Calculated properties

crystal	symmetry	case	experiment	functional	remark	result
orthorhombic LaYbSe2S	#36	uniaxial [010] strain of +1.5%	-	HSE	-	lattice constant a 3.971 Å; lattice constant b 13.08 Å; lattice constant c 9.953 Å; density 6.448 g/cm³; mean distance to the nearest neighbour 2.785 Å; shortest distance from Se to its first shell of neighbours 2.728 Å
C5H10N10O2	P-1	at 1 GPa	-	HSE06+D3	-	calculated smallest direct gap 4.645 eV; hole mass (harmonic mean over directions) 4.598 m_e
orthorhombic In5GaN3Sb3	#25	-	-	HSE	-	calculated band gap 0.00 eV
orthorhombic RhRu5	#65	-	-	HSE	-	bulk modulus 348 GPa
rhombohedral TaV3O8	#148	-	-	rev-vdW-DF2	-	magnetic moment 0.33 μB per atom
tetragonal ZrNi2Sb2	#139	-	-	WC	-	density of states within about 0.2 eV of the Fermi level 0.601 states/eV per atom
trigonal ordered In0.5Al0.5Sb	#156	-	-	PET-OMat-S (machine-learned potential)	-	volume 33.3 Å³ per atom
rhombohedral BaNi2Si	#160	-	-	HSE	-	calculated band gap 0.00 eV
La2SiO5	C2/c	+1.5% biaxial strain in the (001) plane	-	GGA-PBEsol	-	static dielectric constant 13.2
tetragonal LaY2Co2B2O3	#139	-	-	r²SCAN	-	density of states within about 0.2 eV of the Fermi level 0.286 states/eV per atom
orthorhombic GePb5C5Sn	#25	-	-	TM	doubtful	refractive index at 589 nm 3.505
Sn3CdS4	Pm-3m	-	-	DFT-LDA	without LO-TO splitting	highest zone-center phonon 171 cm⁻¹
trigonal Nb2Ti3V4	#164	+1% biaxial strain parallel to (0001)	-	HISS	-	density of states within about 0.2 eV of the Fermi level 0.518 states/eV per atom; energy relative to the unstrained cell 3.485 meV/atom; mean in-plane stress, positive in tension 3.481 GPa
CoAuSn	I4/mmm	-	-	r²SCAN	-	formation energy 0.15 eV per atom
monoclinic ordered Ga0.25Al0.75P0.75As0.25	#6	-	-	CHGNet 0.3.0 (machine-learned potential)	-	volume 21.5 Å³ per atom
orthorhombic In3BN2As2	#25	-	-	DFT-LDA	doubtful: it includes the strain energy of another functional's geometry	formation energy 0.15 eV per atom
tetragonal SnB2Te4	#97	-	-	RPA@r2SCAN	doubtful: it includes the strain energy of another functional's geometry	formation energy 0.12 eV per atom
rhombohedral ordered Ca2NCl0.5I0.5	#166	-	-	HSE	-	calculated smallest direct gap 3.524 eV
orthorhombic Cr2B3	#63	uniaxial [010] strain of +1%	unstrained Cr2B3 (Cmcm): volume 8.10 Å³/atom (diffraction)	GGA-PBEsol	-	volume 7.7 Å³ per atom
tetragonal ScAu2O4	#88	-	-	SevenNet-l3i5 (machine-learned potential)	without LO-TO splitting	highest zone-center phonon 558 cm⁻¹
rhombohedral InB6As7	#146	-	-	GFN1-xTB (tight binding)	-	hole mass (harmonic mean over directions) 0.215 m_e; shear modulus (Hill average) 88.97 GPa; Young's modulus (Hill average) 217.3 GPa; elastic constant C11 254.1 GPa; elastic constant C12 62.54 GPa
monoclinic ordered RuNi3Si1.5Ge0.5	#6	-1% biaxial strain parallel to (100)	-	r²SCAN	-	longest distance from Si to its first shell of neighbours 2.550 Å; strain normal to the (100) plane 1.279 %
C6H21GaN3P	Cc	-	-	rVV10	-	mean distance from the Ga site to its 3 nearest neighbours 1.581 Å
tetragonal TbSF	#129	-	-	DFT-LDA	-	density of states within about 0.2 eV of the Fermi level 3.813 states/eV per atom; spin polarisation near the Fermi level -100 %; largest spin moment on one atom 5.876 μB
C5H6N4O	P21	-	-	rVV10	doubtful: the cell isn't fully relaxed	electron effective mass 4.36 electron masses
orthorhombic Ta2MoO8	#65	-	-	PET-OMAD-S (machine-learned potential)	without LO-TO splitting	highest zone-center phonon 936 cm⁻¹
AgGa	Pm-3m	-	volume 15.94 Å³/atom (diffraction)	DFT-LDA	-	volume 16.4 Å³ per atom
orthorhombic Ir2PtNi	#63	-	-	MACE-MPA-0 (machine-learned potential)	-	lowest optical phonon at the zone centre (negative if imaginary) 89.63 cm⁻¹
trigonal Cd5ZnS2Te4	#156	-	-	r²SCAN	-	shear modulus (Hill average) 16.29 GPa; Young's modulus (Hill average) 43.81 GPa; elastic constant C11 72.71 GPa; elastic constant C12 34.51 GPa; elastic constant C13 31.69 GPa
AgAl2S4	P-42m	-	-	DFT-LDA	-	formation energy -0.86 eV per atom
HfAl3C2N2	C2/m	-	-	r²SCAN	-	density of states within about 0.2 eV of the Fermi level 0.247 states/eV per atom
rhombohedral Al3PO7	#160	-	-	PBEsol+D3(BJ)	-	calculated smallest direct gap 5.386 eV